Task: estimate the r²SCAN result for TaNb in Cmmm.
Answer: mean atomic volume 18.0 Å^3/atom

Task: estimate the r2SCAN+U result for Cs2NaCoF6 in P-3m1.
Answer: mean atomic volume 18.9 Å^3/atom

Task: estimate the r²SCAN result for SrBi2Po4 in R-3m.
Answer: mean atomic volume 38.9 Å^3/atom

Q: What does r²SCAN give for NdTiO2N in P212121?
A: The mean atomic volume is 12.1 Å^3/atom.

Task: estimate the r²SCAN result for ScRhPd2H2 in I-4m2.
Answer: mean atomic volume 11.1 Å^3/atom

Task: estimate the r²SCAN result for LaCuH3 in Pm-3m.
Answer: mean atomic volume 10.5 Å^3/atom

Q: What does r²SCAN give for LaCo2B2 in I4/mmm?
A: The mean atomic volume is 13.2 Å^3/atom.

Q: What does r²SCAN give for KPdH2 in Cmcm?
A: The mean atomic volume is 18.5 Å^3/atom.

Task: estimate the r²SCAN result for LiBF4 in Pmn2_1.
Answer: mean atomic volume 9.7 Å^3/atom
In experiments on LiBF4 (P3121), the volume is 12.67 Å³/atom (200 K, diffraction).

Task: estimate the r²SCAN result for NaAcO in P4/nmm.
Answer: mean atomic volume 31.4 Å^3/atom

Q: What does GGA-PBE give for LiThB in P-62m?
A: The mean atomic volume is 17.3 Å^3/atom.

Task: estimate the r2SCAN+rVV10 result for K3NaHfTe4 in Pnma.
Answer: mean atomic volume 38.4 Å^3/atom

Q: What does r2SCAN+rVV10 give for NaSnCl3 in Pnma?
A: The mean atomic volume is 25.5 Å^3/atom.

Q: What does r²SCAN give for Ba8CdTe3O18 in P2_1/c?
A: The mean atomic volume is 15.9 Å^3/atom.

Task: estimate the r2SCAN+rVV10 result for CaLaSb in I4/mmm.
Answer: mean atomic volume 31.9 Å^3/atom

Q: What does r2SCAN+rVV10 give for Cs2PdI3Cl3 in R3m?
A: The mean atomic volume is 35.0 Å^3/atom.

Task: estimate the r²SCAN result for Ca4In3Ge4 in C2/m.
Answer: mean atomic volume 24.4 Å^3/atom

Q: What does r²SCAN give for ScIrSn4 in P4/nbm?
A: The mean atomic volume is 22.3 Å^3/atom.

Task: estimate the GGA-PBEsol result for Li2CaSiO4 in Pc.
Answer: mean atomic volume 11.6 Å^3/atom
When Li2CaSiO4 (I-42m) is measured, the volume is 10.33 Å³/atom (diffraction).

Q: What does r²SCAN give for rock-salt CaSe in Fm-3m?
A: The mean atomic volume is 26.1 Å^3/atom.

Task: estimate the r²SCAN result for Li15Cu8Si8 in R3m.
Answer: mean atomic volume 12.2 Å^3/atom

Task: estimate the r²SCAN result for ZrVP in I4/mmm.
Answer: mean atomic volume 15.5 Å^3/atom
Experimentally, ZrVP (Pnma) has a volume of 15.39 Å³/atom (diffraction).

Q: What does r2SCAN+D4 give for BiSbIBr in C2/m?
A: The mean atomic volume is 37.4 Å^3/atom.

Task: estimate the r²SCAN result for RbNa2As in Fm-3m.
Answer: mean atomic volume 26.3 Å^3/atom

Task: estimate the r²SCAN result for Al5Zr19N24 in P3m1.
Answer: mean atomic volume 11.8 Å^3/atom

Task: estimate the r2SCAN+D4 result for (HF)4(ClF) in Cm.
Answer: mean atomic volume 16.0 Å^3/atom

Task: estimate the r2SCAN+rVV10 result for Sc2Cl3 in C2/m.
Answer: mean atomic volume 22.2 Å^3/atom

Q: What does rev-vdW-DF2 give for SbBO3 in Pc?
A: The mean atomic volume is 14.9 Å^3/atom.

Q: What does r2SCAN+rVV10 give for cubic CsSnBr3?
A: The mean atomic volume is 38.5 Å^3/atom.

Task: estimate the r²SCAN result for Pd26Al27 in Pm-3m.
Answer: mean atomic volume 14.4 Å^3/atom

Q: What does r2SCAN+rVV10 give for Hg3MoO2F4 in C2 (no spin)?
A: The mean atomic volume is 16.8 Å^3/atom.

Task: estimate the r2SCAN+rVV10 result for TlF in Fm-3m.
Answer: mean atomic volume 20.9 Å^3/atom
Measurements on TlF (Pma2) find a volume of 21.63 Å³/atom (diffraction).